| Compound | Space group | System | Theory | Remark | Result | experiment |
|---|---|---|---|---|---|---|
| SrCaAu2Zn | Imm2 | +1% uniaxial strain along [001] | DFT (r2SCAN) | - | lattice constant a 4.239 Å; lattice constant b 6.351 Å; lattice constant c 9.146 Å; density 7.917 g/cm³; mean distance to the nearest neighbour 2.883 Å; shortest distance from Sr to its first shell of neighbours 3.182 Å | - |
| AlSiS3 | P-31m | - | rVV10 | - | electron effective mass 0.23 m_e | - |
| ordered Cs1.5Rb0.5Te | P-4m2 | - | DFT-PBEsol | without LO-TO splitting | highest zone-center phonon 80 cm-1 | - |
| LiBiSSe | R3m | - | PET-OMAD-S (machine-learned potential) | - | formation energy -0.76 eV/atom | - |
| ordered LaCuGe0.5Sn0.5 | P-6m2 | - | DFT-PBEsol | - | lattice constant a 4.410 Å; lattice constant c 8.085 Å; density 7.272 g/cm³; mean distance to the nearest neighbour 2.763 Å | - |
| AgMgBO3 | P-1 | - | mTASK | - | electron effective mass 0.52 m_e | - |
| GaTe | R-3m | +1.5% uniaxial strain along [11-20] | DFT (LDA) | without LO-TO splitting | highest zone-center phonon 288 cm-1 | unstrained GaTe (monoclinic layered, C2/m): highest zone-centre phonon 283 cm⁻¹ (single crystal, 300 K, micro-Raman) |
| Co2GaHf | P4/mmm | (001)-plane biaxial strain: +1.5% | WC | - | density of states within about 0.2 eV of the Fermi level 0.897 states/eV per atom; mean Fermi velocity 2.433 10⁵ m/s | - |